Crystal	Space group	Method	Result	experiment
lead magnoniobate	Cmmm, No. 65	an optimally tuned hybrid with spin-orbit coupling	calculated band gap Eg 3.2 eV	Pb3MgNb2O9 (alloy, Pm-3m): band gap 3.41 eV (spectroscopic ellipsometry)
beta-Zr₂N₂S	-	r2SCAN meta-GGA	m*_DOS,e 0.75 m_e; minimum directional electron effective mass 0.35 m_e; largest principal value of the conduction-band effective mass tensor 0.85 m_e; energy separation to the next conduction band at the CBM 0.76 eV; DOS effective mass md* for holes 0.50 m_e; smallest principal effective mass of holes 0.41 m_e	-
Rh3SnH	Pm-3m	anisotropic Eliashberg theory in PBEsol	anisotropic Eliashberg Tc 0.3 K	-
NaBP₂O₇	P2₁/c, No. 14	r²SCAN+rVV10	volumetric mass density 2.63 g cm⁻³; E_hull (compound itself excluded from the hull) 29 meV atom⁻¹; E_coh per atom 5.59 eV/atom	-
HfGe2	Cmcm	r2SCAN meta-GGA	ΔHf -0.5 eV/atom	-
BaMg₂NiH₈	P3̄m1, No. 164	r²SCAN+rVV10	mean atomic volume 10 A^3/atom	-
thallium bismuth ditelluride	R3̄m, No. 166	r²SCAN, of the electrons alone	birefringence Δn 0.276; index of refraction 4.827	-
TaO(PO4)	Ama2	r2SCAN meta-GGA	volumetric mass density 5.89 g cm⁻³; E_hull (compound itself excluded from the hull) 41 meV atom⁻¹; E_coh per atom 6.42 eV/atom	-
BaPdSi	P2₁3, No. 198	r2SCAN meta-GGA	mean atomic volume 25 A^3/atom	-
Li₂LaCu₂Si₂	R3̄m, No. 166	r2SCAN meta-GGA	ΔHf -0.4 eV/atom	-
alpha-tin(II) oxide	P4/nmm, No. 129	vdW-DF3-opt2	ΔHf -1.4 eV/atom	formation enthalpy -286 kJ/mol (298 K)
caesium lithium molybdate	I4̄, No. 82	r²SCAN+rVV10	volumetric mass density 3.58 g cm⁻³; E_hull (compound itself excluded from the hull) -8 meV atom⁻¹; E_coh per atom 5.16 eV/atom	-
Heusler Ru₂NbGa	Fm3̄m, No. 225	r2SCAN meta-GGA	volumetric mass density 10.38 g cm⁻³; E_coh per atom 6.05 eV/atom; total DOS at the Fermi energy 0.04 per eV per atom	-
Lu₅YCu₄	P4/mmm, No. 123	r2SCAN meta-GGA	mean atomic volume 21 A^3/atom	-
CaIrIn₅	P4/mmm, No. 123	PBEsol with the coupling to phonons	γ 7.51 mJ/(mol K²)	-
Zn2SCl2	I-4m2	r²SCAN+D4	volumetric mass density 3.47 g cm⁻³; E_hull (compound itself excluded from the hull) 7 meV atom⁻¹	-